## AlHf4N3 [No. 194]
PW91 results
formation energy: -1.59 eV per atom

## HfSi2N4 [No. 160], (11-20) biaxial strain, ε = -2%
PBE results
electron effective mass: 0.49 electron masses

## MnTi2Ca2O8 [No. 12], (001) biaxial strain, ε = +1%
PBEsol results
lowest optical phonon at the zone centre (negative if imaginary): 85.67 cm⁻¹

## HfGeO4 (hafnium germanate) [No. 123]
PET-OMat-S (machine-learned potential) results
remark: without LO-TO splitting
highest zone-center phonon: 666 cm⁻¹

## Fe6ScGe6 [No. 191], FM ordering
r2SCAN results
volume: 13.9 Å³ per atom
lab value: Fe6ScGe6 (P6/mmm): volume = 13.66 Å³/atom (diffraction)

## AlGa2P3 [No. 20]
MACE-MPA-0 (machine-learned potential) results
energy relative to the C222 order: 0.336 meV/atom

## ZnCdS2 [No. 156]
PBE results
electron effective mass: 0.14 electron masses

## PtS2 (platinum disulphide), sheet, strained +4.8% along both in-plane axes
PET-MAD-S 1.6+D3(BJ) (machine-learned potential) results
lowest optical phonon at the zone centre (negative if imaginary): 275.8 cm⁻¹

## In4TeSe2S [No. 156], P3m1 site ordering, fraction of unlike pairs = 25%
PBE+D4 results
volume: 30.0 Å³ per atom

## Nb5Ge3 [No. 140], (110) biaxial strain, ε = -1.5%
PBE results
density of states within about 0.4 eV of the Fermi level: 0.443 states/eV per atom
energy relative to the unstrained cell: 8.788 meV/atom
mean in-plane stress, positive in tension: -5.454 GPa

## FeTiLa2O6 [No. 123]
r2SCAN+rVV10 results
magnetic moment: 0.39 μB per atom

## Al2PAs [No. 115]
PBE0@PBE results
computed band gap: 2.58 eV

## LaRbS2 [No. 166], +1.6% [0001] uniaxial strain
PBEsol results
hole mass (harmonic mean over directions): 0.758 m_e
energy relative to the unstrained cell: 1.129 meV/atom
uniaxial stress, positive in tension: 0.806 GPa

## TaGaCGe [No. 156], at p = 1.5 GPa
SevenNet-0 (machine-learned potential) results
remark: doubtful: it relaxed to a cell whose proportions differ from the given one's by over 8%
volume: 16.3 Å³ per atom

## β′-AgMg
PBEsol results
density of states within about 0.2 eV of the Fermi level: 0.280 states/eV per atom
mean Fermi velocity: 12.72 10⁵ m/s
melting point: 1100 K
lab value: melting point = 1094 K

## rhombohedral perovskite potassium metaniobate
PBE results
lowest optical phonon at the zone centre (negative if imaginary): 173.7 cm⁻¹
mean electronic relative permittivity: 5.131
long-wavelength refractive index (mean over directions): 2.265
birefringence (extraordinary less ordinary index): -0.125
lab value: KNbO3 (Amm2): electronic permittivity = 4.69, refractive index = 2.33 (at 633 nm); KNbO3 (orthorhombic, Amm2): size of the birefringence = 0.1789 (single crystal, at 532 nm)